First-principles data

PBE gives a sheet of GeSb2Se2Te2 [R3m] (2 layers) (remark: doubtful: the gap is so narrow that the bands may be crossed or inverted) a computed direct band gap of 0.074 eV.
HSE06@PBE gives a (010)-oriented surface of ordered Ga$_{0.75}$Al$_{0.25}$As [Cm] (slab thickness = 8.2 Å) a computed direct band gap of 1.876 eV. As measured, Ga0.75Al0.25As (alloy, F-43m) has a band gap of 1.81 eV (film, 300 K, direct, reflectivity).
PBE predicts that the (11-20) surface of ScAlO3 [R-3] (10.2 Å film) has a computed direct band gap of 3.539 eV.
LDA predicts that ordered GaTe$_{0.5}$Se$_{0.5}$ [R3m] has a computed direct band gap of 0.323 eV. As measured, GaTe0.5Se0.5 (alloy, monoclinic, C2/m) has a band gap of 1.8 eV (nanostructure, photoluminescence).